Simulation summary

Q: What does B1WC give for Cs$_{2}$MnF$_{5}$ [P4/mmm, tetragonal] (+1.5% biaxial strain parallel to (001), zero out-of-plane strain) (remark: not the ground state; doubtful)?
A: The calculated band gap is 2.64 eV.

Task: estimate the DD-r2SCANH result for CHN$_{5}$O$_{3}$ [Cc, monoclinic] (-2.4% [001] uniaxial strain, lateral dimensions fixed).
Answer: calculated smallest direct gap 7.007 eV

Q: What does TM give for Na$_{3}$CrH$_{6}$ [C2/m, monoclinic] ((001)-plane biaxial strain: -1.5%)?
A: The magnetization M is 0.10 μ_B/atom.

Q: What does HSE06 give for MgZn$_{3}$S$_{4}$ [P-43m, cubic]?
A: The C44 is 41.73 GPa, the ν$_{H}$ is 0.315, the longitudinal acoustic velocity (polycrystalline average) is 5.612 km/s, the speed of sound (shear waves, polycrystal) is 2.919 km/s and the Debye temperature (elastic) is 354.6 K.

Q: What does PBEsol give for caesium hydride [Pm-3m, cubic] ((111)-plane biaxial strain: +3%)?
A: The mean atomic volume is 27.0 A^3/atom.
Experiment gives unstrained CsH (Fm-3m) a volume of 32.40 Å³/atom (diffraction).

Q: What does PBEsol give for Sr$_{2}$Ag$_{2}$SeTeF$_{2}$ [Cm, monoclinic]?
A: The calculated band gap is 1.11 eV.

Q: What does PET-OMAD-S (machine-learned potential) give for Na$_{2}$Zn$_{2}$AsP [P-4m2, tetragonal]?
A: The C44 is 5.98 GPa, the ν$_{H}$ is 0.375, the longitudinal acoustic velocity (polycrystalline average) is 4.275 km/s, the speed of sound (shear waves, polycrystal) is 1.912 km/s and the Debye temperature (elastic) is 239.3 K.

Q: What does optPBE-vdW give for CrWMo$_{2}$C$_{2}$N$_{2}$ [P-3m1, trigonal]?
A: The mean atomic volume is 9.9 A^3/atom.

Task: estimate the r2SCAN result for MgSn$_{3}$O$_{4}$ [I4mm, tetragonal] (cell parameters taken from CdSn$_{3}$O$_{4}$).
Answer: CBM effective mass 0.32 mₑ

Q: What does PBEsol give for cubic Laves phase HfCo$_{2}$?
A: The K$_{0}$ is 192 GPa.
As measured, it has a bulk modulus of 167 GPa.

Task: estimate the PET-OMat-S (machine-learned potential) result for Mn3GeTe4 [I-42m] (remark: not the ground state).
Answer: lowest q = 0 optical phonon frequency ν$_{opt}$ (minus sign if imaginary) 50.99 cm-1

Q: What does HSE06 give for Sn2NiF6 [P-3] (spins alternating (0001) planes)?
A: The magnetization M is 0.00 μ_B/atom.

Q: What does PET-OMat-S (machine-learned potential) give for ZrCu2Sb [P63/mmc]?
A: The mean atomic volume is 17.5 A^3/atom.

Q: What does SevenNet-0 (machine-learned potential) give for Hf$_{3}$Ge$_{2}$SiN$_{8}$ [R3m, rhombohedral]?
A: The C44 is 101.9 GPa, the ν$_{H}$ is 0.304, the longitudinal acoustic velocity (polycrystalline average) is 6.513 km/s, the speed of sound (shear waves, polycrystal) is 3.454 km/s and the Debye temperature (elastic) is 509.2 K.

Task: estimate the M08-SO result for HgCdSTe [R3m, rhombohedral] ((0001)-plane biaxial strain: +1%).
Answer: calculated band gap 1.60 eV

Q: What does PBEsol give for Ti2CrCoPt2Al2 [Pmmm] (+1.5% uniaxial strain along [100], other dimensions held)?
A: The magnetization M is 0.07 μ_B/atom.

Q: What does rev-vdW-DF2 give for VW$_{3}$Se$_{8}$ [Pmm2, orthorhombic] ((010)-plane biaxial strain: -1.5%)?
A: The mean atomic volume is 19.9 A^3/atom.

Q: What does HISS give for NiWSe$_{4}$ [P2/c, monoclinic] (uniaxial [100] strain of -0.75%)?
A: The density of electronic states g(E) within roughly 0.4 eV on either side of the Fermi level is 0.461 states/eV per atom.

Q: What does r2SCAN give for MgHg3Se4 [C2/m]?
A: The formation energy is -0.43 eV/atom.

Task: estimate the mBEEF result for MnCr$_{5}$ [Cmmm, orthorhombic] (cell parameters taken from MoCr$_{5}$).
Answer: density of electronic states g(E) within roughly 0.2 eV on either side of the Fermi level 0.958 states/eV per atom

Task: estimate the PBEsol result for Mn3Fe3Co2Ni2 [P4mm] (-2.25% biaxial strain in the (001) plane, other dimensions held) (remark: doubtful).
Answer: mean NN distance 2.380 Å, smallest first-neighbour distance of nickel 2.380 Å and longest Ni bond length in the first coordination shell 2.468 Å

Q: What does SCAN+rVV10 give for GeC2N4 [Pn-3m]?
A: The mean atomic volume is 22.9 A^3/atom.

Task: estimate the HSE06 result for Y$_{3}$NiLiCuAl$_{3}$ [P-62c, hexagonal] ((0001)-plane biaxial strain: +2.4%).
Answer: density of electronic states g(E) within roughly 0.4 eV on either side of the Fermi level 0.555 states/eV per atom

Task: estimate the PET-OMat-S (machine-learned potential) result for HfPdHg$_{2}$ [P4/mmm, tetragonal].
Answer: formation energy -0.07 eV/atom

Task: estimate the r2SCAN result for Ni$_{3}$Sb [I4/mmm, tetragonal].
Answer: Debye temperature (elastic) 346.5 K

Task: estimate the PBE+U result for Gd$_{2}$RuIn [P6$_{3}$cm, hexagonal].
Answer: unit-cell edge length a 8.369 Å and c-axis lattice parameter 9.566 Å

Q: What does HISS give for C$_{8}$H$_{9}$NO [P-1, triclinic]?
A: The calculated smallest direct gap is 5.002 eV.

Task: estimate the PBEsol result for Cs$_{2}$BaPb$_{2}$Te$_{4}$ [C2/m, monoclinic].
Answer: CBM effective mass 0.25 mₑ

Task: estimate the PBEsol result for La [I4/mmm].
Answer: calculated density 6.816 g cm⁻³, unit-cell edge length a 3.649 Å and average nearest-neighbor distance at the 12-coordinate La site 3.631 Å
When La (P63/mmc) is measured, the density is 6146 kg/m³ (293 K).

Q: What does BEEF-vdW give for TiTa$_{2}$NiSi$_{4}$ [Pmm2, orthorhombic]?
A: The density of electronic states g(E) within roughly 0.2 eV on either side of the Fermi level is 0.655 states/eV per atom.

Q: What does HSE12s give for Ta3Cr3C2N4 [P3m1]?
A: The largest local magnetic moment (spin contribution) is 2.737 Bohr magnetons.

Task: estimate the r2SCAN result for MgScAl$_{6}$ [P4/mmm, tetragonal].
Answer: density of electronic states g(E) within roughly 0.2 eV on either side of the Fermi level 0.360 states/eV per atom, polycrystalline shear modulus in the Voigt-Reuss-Hill approximation 57.77 GPa, Young's modulus E in the Hill approximation 141.2 GPa, C11 162.6 GPa, C12 43.16 GPa and C13 48.35 GPa